{"formula": "lithium iodate", "sg": "No. 173", "observed": "highest zone-centre phonon 848 cm⁻¹ (single crystal, E1 polar mode, Raman)", "xc": "PET-OMAD-S+D3(BJ) (machine-learned potential)", "remark": "without LO-TO splitting", "top optical phonon [cm⁻¹]": 729}
{"formula": "orthorhombic perovskite bismuth indate", "sg": "No. 33", "case": "+0.5% biaxial strain in the (010) plane", "xc": "PET-OMat-S (machine-learned potential)", "remark": "without LO-TO splitting", "top optical phonon [cm⁻¹]": 546}
{"formula": "Al₂Pd₄TiSc", "sg": "No. 123", "xc": "GGA-PBEsol", "remark": "without LO-TO splitting", "top optical phonon [cm⁻¹]": 316}
{"formula": "ZrCaP₂O₈", "sg": "No. 164", "xc": "GGA-PBEsol", "remark": "without LO-TO splitting", "top optical phonon [cm⁻¹]": 1177}
{"formula": "Ca₄N₂HCl", "sg": "No. 166", "xc": "GGA-PBEsol", "remark": "without LO-TO splitting", "top optical phonon [cm⁻¹]": 806}
{"formula": "MoPt2-type Pt₂V", "xc": "SG4", "remark": "without LO-TO splitting", "top optical phonon [cm⁻¹]": 239}
{"formula": "H₅NBr₂", "sg": "No. 44", "case": "at 2 GPa", "xc": "rVV10", "remark": "without LO-TO splitting", "top optical phonon [cm⁻¹]": 3138}
{"formula": "CaWO4", "sg": "I41/a", "case": "+2% uniaxial strain along [001], other dimensions held", "observed": "unstrained CaWO4 (scheelite, I41/a): highest zone-centre phonon 912 cm⁻¹ (quoted from earlier observation)", "xc": "r2SCAN meta-GGA", "remark": "without LO-TO splitting", "top optical phonon [cm⁻¹]": 922}
{"formula": "Ge₃Sn₂C₃", "sg": "No. 42", "xc": "HSE06 hybrid DFT", "remark": "without LO-TO splitting", "top optical phonon [cm⁻¹]": 636}
{"formula": "AlCaSbO", "sg": "No. 186", "xc": "PET-MAD-S 1.6+D3(BJ) (machine-learned potential)", "remark": "without LO-TO splitting", "top optical phonon [cm⁻¹]": 775}
{"formula": "SnLiCsBr₄Cl₂", "sg": "No. 5", "xc": "r2SCAN meta-GGA", "remark": "without LO-TO splitting", "top optical phonon [cm⁻¹]": 293}
{"formula": "BiBa₂Sb₂", "sg": "No. 71", "xc": "optB88-vdW", "remark": "without LO-TO splitting", "top optical phonon [cm⁻¹]": 116}
{"formula": "TiSi₃C₄", "sg": "No. 115", "xc": "r2SCAN meta-GGA", "remark": "without LO-TO splitting", "top optical phonon [cm⁻¹]": 874}
{"formula": "Mg3Cd4S5Se2", "sg": "R3m", "case": "on the lattice of Mg3Zn4S5Se2", "xc": "GGA-PBEsol", "remark": "without LO-TO splitting", "top optical phonon [cm⁻¹]": 456}
{"formula": "Mg3HgSe4", "sg": "P-43m", "case": "+0.8% biaxial strain in the (111) plane", "xc": "GGA-PBEsol", "remark": "without LO-TO splitting", "top optical phonon [cm⁻¹]": 291}
{"formula": "actinium(III) oxide", "sg": "No. 164", "xc": "HSE06 hybrid DFT", "remark": "without LO-TO splitting", "top optical phonon [cm⁻¹]": 427}
{"formula": "hexagonal cadmium sulphide", "observed": "CdS (F-43m): highest zone-centre phonon 246 cm⁻¹ (film, 4.1 nm, 100 K, in situ resonant Raman)", "xc": "r2SCAN meta-GGA", "remark": "without LO-TO splitting", "top optical phonon [cm⁻¹]": 297}
{"formula": "germanium monoselenide", "sg": "No. 87", "observed": "GeSe (gamma, hexagonal layered, P63mc): highest zone-centre phonon 269 cm⁻¹ (Raman spectroscopy)", "xc": "rVV10", "remark": "without LO-TO splitting", "top optical phonon [cm⁻¹]": 229}
{"formula": "Ruddlesden-Popper strontium orthotitanate", "case": "+0.75% shear strain between [001] and [110]", "observed": "unstrained Sr2TiO4 (I4/mmm): highest zone-centre phonon 578 cm⁻¹ (powder, Raman)", "xc": "GGA-PBEsol", "remark": "without LO-TO splitting", "top optical phonon [cm⁻¹]": 557}
{"formula": "SnRh₂Y", "sg": "No. 139", "xc": "HSE06 hybrid DFT", "remark": "without LO-TO splitting", "top optical phonon [cm⁻¹]": 214}
{"formula": "AlB₃SbAs₃", "sg": "No. 6", "xc": "r2SCAN meta-GGA", "remark": "without LO-TO splitting", "top optical phonon [cm⁻¹]": 652}
{"formula": "Zn₂KBO₃Cl₂", "sg": "No. 155", "xc": "HSE06 hybrid DFT", "remark": "without LO-TO splitting", "top optical phonon [cm⁻¹]": 1285}
{"formula": "V5Cr", "sg": "P4/mmm", "case": "on the lattice of Ta5Cr", "xc": "r2SCAN meta-GGA", "remark": "doubtful; without LO-TO splitting", "top optical phonon [cm⁻¹]": 195}
{"formula": "HgAg₂GeSe₂Te₂", "sg": "No. 42", "case": "+3% uniaxial strain along [100]", "xc": "SG4", "remark": "without LO-TO splitting", "top optical phonon [cm⁻¹]": 235}